First-principles data

## β-quartz silicon dioxide, (0001) in-plane biaxial strain of +4.5%
PBE0@PBE results
calculated smallest valence-to-conduction band gap at the same k-point: 8.234 eV
observed: unstrained SiO2 (P42/mnm): optical gap = 8.75 eV (single crystal, 290 K, optical absorption threshold)

## Sr2MoCrO6 (space group No. 123), (001) in-plane biaxial strain of -1%
PET-OMat-S (machine-learned potential) results
remark: not the ground state
V/N: 12.5 Å³/atom

## Ta2PSbS2 (space group No. 8)
PET-OMAD-S (machine-learned potential) results
wavenumber of the lowest-lying optical phonon at the Brillouin zone centre (negative if imaginary): 68.68 cm-1

## fluorite-type titanium dihydride, under uniaxial strain of +1.2% in the [111] direction
PET-MAD-S 1.6 (machine-learned potential) results
wavenumber of the lowest-lying optical phonon at the Brillouin zone centre (negative if imaginary): 1116 cm-1

## NaGdO2 (space group No. 141), (001) in-plane biaxial strain of +1%
r²SCAN results
largest atomic spin magnetic moment: 6.866 μB

## ordered SnS1.5Te0.5 (space group No. 156), at the lattice parameters of Mo2S3Te
PBE+D3(BJ) results
mean NN distance: 2.581 angstrom
mean Sn-site bond distance (CN = 6): 2.705 angstrom

## Bi2FeAlO6 (space group No. 146), +3% biaxial strain parallel to (0001), zero out-of-plane strain
r²SCAN results
remark: not the ground state; doubtful: two programs disagree under PBEsol
ΔE vs. the undeformed cell: 22.09 meV/atom

## anatase-type zirconium dioxide, under uniaxial strain of +1% in the [001] direction
PBEsol results
mean transverse strain ε_trans: -0.326 %

## ordered Mg0.75Hg0.25F2 (space group No. 12)
PBEsol results
ΔE_f: -2.97 eV per atom

## CoSb3 (space group Im-3)
PBEsol results
remark: doubtful: the gap is so narrow that the bands may be crossed or inverted
calculated smallest valence-to-conduction band gap at the same k-point: 0.110 eV
observed: band gap = 0.23 eV (skutterudite)

## Na2LiS3 (space group No. 38)
PBE+D3 results
effective mass of electrons: 0.35 m_e

## Zn2SbI (space group No. 156)
PBE+D3 results
V/N: 31.4 Å³/atom

## In2BN3 (space group No. 186)
PBEsol results
V/N: 12.2 Å³/atom

## Pb2Si4C3Ge3 (space group P3m1)
r²SCAN results
DOS near E_F (about ±0.4 eV): 0.096 states/eV per atom

## antimony (space group No. 123)
CHGNet 0.3.0 (machine-learned potential) results
V/N: 30.2 Å³/atom
observed: Sb (R-3m): volume = 30.14 Å³/atom (diffraction)

## AgCu5Sn2 (space group No. 6)
MACE-MPA-0 (machine-learned potential) results
G_VRH: 27.22 GPa
VRH Young's modulus: 74.64 GPa
Voigt-Reuss-Hill Poisson ratio ν_VRH: 0.371
polycrystalline longitudinal sound velocity: 3.837 km/s
transverse wave speed c_T in a polycrystalline solid: 1.739 km/s
Debye characteristic temperature from elastic data: 235.2 K

## Cd2BiTaO6 (space group No. 148)
MACE-MPA-0 (machine-learned potential) results
ΔE_f: -1.87 eV per atom

## MnCoSb2As2 (space group No. 6), shear strain of +5.4% between the [010] and [001] directions
PBE results
DOS near E_F (about ±0.2 eV): 0.445 states/eV per atom
spin polarization near the Fermi level: -34.41 %
largest atomic spin magnetic moment: 2.293 μB
ΔE vs. the undeformed cell: 7.405 meV/atom
shear stress: 2.336 GPa

## Pb4SnSe5 (space group No. 139)
PET-OMAD-S (machine-learned potential) results
ΔE_f: -0.51 eV per atom

## 1T-hafnium diselenide (space group No. 164), (0001) in-plane biaxial strain of -0.75%
PBE+D3(BJ) results
remark: without LO-TO splitting
highest-frequency Γ mode without LO–TO splitting: 224 cm-1

## RbFeH4 (space group P4/mmm)
LDA results
remark: not the ground state
net spin moment: 0.00 Bohr magnetons per atom

## Ba3SrTa2O9 (space group No. 194), (10-10) in-plane biaxial strain of -2.4%
r²SCAN results
V/N: 16.2 Å³/atom
observed: unstrained Ba3SrTa2O9 (P63/mmc): volume = 16.34 Å³/atom (diffraction)

## hafnium germanate (space group No. 123)
PBE results
V/N: 10.3 Å³/atom
observed: HfGeO4 (I41/a): volume = 10.34 Å³/atom (diffraction)

## TiTaSi4 (space group F222), at 12 GPa
PBE results
DOS near E_F (about ±0.2 eV): 0.245 states/eV per atom